First-principles data

Crystal  Space group  System  Theory  Remark  Result  observed
beta-cristobalite-type GeO2  I-42d  -  DFT-LDA  -  volume 15.5 Å³/atom  GeO2 (P42/mnm): volume = 9.22 Å³/atom (diffraction)
α-TeVO4  -  -  HSEsol  -  computed band gap 2.40 eV  -
orthorhombic Ta2NiO6  Cmmm  -  r2SCAN meta-GGA  not the ground state  volume 11.4 Å³/atom  Ta2NiO6 (P42/mnm): volume = 11.33 Å³/atom (diffraction)
monoclinic Al2GaIn3Sb5P  Cm  -  MS0  -  onset of strong absorption (10 per μm) 1.661 eV; reflectance at 589 nm 42.64 %; refractive index at 589 nm 4.319; extinction coefficient at 589 nm 1.351; refractive index at 193 nm 0.831; extinction coefficient at 193 nm 2.235  -
orthorhombic NbGe  Immm  -1.5% uniaxial deformation along [100]  DFT (PBEsol)  -  volume 17.1 Å³/atom  -
rhombohedral Nb2LiKO6  R3  -  HSE06 hybrid DFT  -  computed smallest direct gap 5.602 eV  -
Ta2Cr3Cu  R-3m  -  r2SCAN meta-GGA  -  density 11.93 g/cm³; mean distance to the nearest neighbour 2.527 Å; lattice constant a 4.726 Å; lattice constant c 12.56 Å; mean distance from the Cu site to its 6 nearest neighbours 2.498 Å  -
Fe2Co3Pt4  C2/m  -  SevenNet-0 (machine-learned potential)  -  bulk modulus 190 GPa  -
rhombohedral Sb3Al5PAs7  R3m  -  DFT (PBEsol)  -  formation energy -0.13 eV/atom  -
monoclinic C4H3BrN2  P2_1/c  external pressure of 4 GPa  rVV10  -  volume 10.2 Å³/atom  C4H3BrN2 (P21/c) at ambient pressure: volume = 12.61 Å³/atom (193 K, diffraction)
IrCu3  C2/m  +2% biaxial strain in the (001) plane  DFT (PBEsol)  -  volume 12.4 Å³/atom  -
trigonal Mo2WTaC4  P3m1  (0001) biaxial strain, ε = +2%  MACE-MPA-0 (machine-learned potential)  -  volume 10.9 Å³/atom  -
trigonal PbFe2Ca3O9  P-3m1  -  r2SCAN meta-GGA  -  formation energy -2.02 eV/atom  -
hexagonal AlTi3  P6_3/mmc  (11-20) biaxial strain, ε = -0.5%  r2SCAN meta-GGA  -  lattice constant a 5.731 Å; lattice constant c 4.608 Å; density 4.303 g/cm³; mean distance to the nearest neighbour 2.805 Å; shortest distance from Ti to its first shell of neighbours 2.802 Å; longest distance from Ti to its first shell of neighbours 2.964 Å  unstrained AlTi3 (P63/mmc): density = 4.2 g/cm³; unstrained AlTi3 (α2, P63/mmc): a = 5.735, c = 4.633 Å (polycrystal, phase in two-phase Ti-Al alloy with about 1 at.% Cr and 0.5 at.% O, X-ray diffraction)
monoclinic Al4Ir6Rh3Ag3  Cm  external pressure of 6 GPa  DFT (PBEsol)  -  volume 14.0 Å³/atom  -
tetragonal AuOsSc2  P4/mmm  -  HSEsol  -  elastic constant C13 118.4 GPa; elastic constant C33 155.5 GPa; elastic constant C44 74.75 GPa; Poisson's ratio (Hill average) 0.318; longitudinal speed of sound in a polycrystal 4.436 km/s; transverse speed of sound in a polycrystal 2.294 km/s  -
Xe  Fmmm  -  rev-vdW-DF2  -  energy relative to the hcp structure 23.84 meV/atom  -
monoclinic HgLi2GeS3Se  Cm  -  DFT (PBEsol)  -  mean distance from the Li site to its 4 nearest neighbours 2.429 Å  -
Cs3Rb3Bi2  P3m1  -0.8% biaxial strain in the (0001) plane  r2SCAN meta-GGA  -  energy relative to the unstrained cell 0.595 meV/atom; mean in-plane stress, positive in tension -0.198 GPa  -
tetragonal InV7N2  P4/mmm  -  MACE-MPA-0 (machine-learned potential)  -  bulk modulus 199 GPa  -
trigonal Al4In2N5As  P3m1  -  PET-OMat-S (machine-learned potential)  -  bulk modulus 129 GPa  -
orthorhombic Al6NiRhCo4  Imm2  -0.5% uniaxial deformation along [001]  r2SCAN meta-GGA  doubtful  volume 11.8 Å³/atom  -
trigonal ZnCo3Re2  P-3m1  -  HLE17  -  net magnetic moment 1.04 μB/atom  -
wurtz-stannite GaCd2AgS4  -  uniaxial strain ∥ [001]: -3.6%, transverse dimensions constant  HSE12s  -  computed band gap 2.52 eV  unstrained GaCd2AgS4 (Pmn21): band gap = 2.28 eV (single crystal, 297 K, optical absorption edge)
trigonal Ru2Ta3CN4  P3m1  -  r2SCAN+SOC  -  formation energy -0.36 eV/atom  -
hexagonal CoIrNb  P6_3/mmc  -  DFT (PBEsol)  -  lowest optical phonon at the zone centre (negative if imaginary) 109.2 cm⁻¹  -
Na2CuAsO4  P1  on the lattice of Ag2CuAsO4  HSE06 hybrid DFT  -  computed smallest direct gap 2.260 eV  -
tetragonal CdSr5  P4/mmm  -  HSE06 hybrid DFT  -  lowest optical phonon at the zone centre (negative if imaginary) 35.84 cm⁻¹  -
tetragonal SnNiEuGe2  I4mm  -  DFT (PBEsol)  -  formation energy -0.54 eV/atom  -
hexagonal Co6VGe6  P6/mmm  -  DFT (PBEsol)  -  volume 12.3 Å³/atom  -
cubic Ru7V  Fm-3m  at the lattice parameters of VNi7  r2SCAN meta-GGA  -  bulk modulus 814 GPa  -
tetragonal PtB  I4/mmm  [110]–[001] shear strain: +5.4%  rSCAN  -  density of states within about 0.2 eV of the Fermi level 0.096 states/eV per atom  -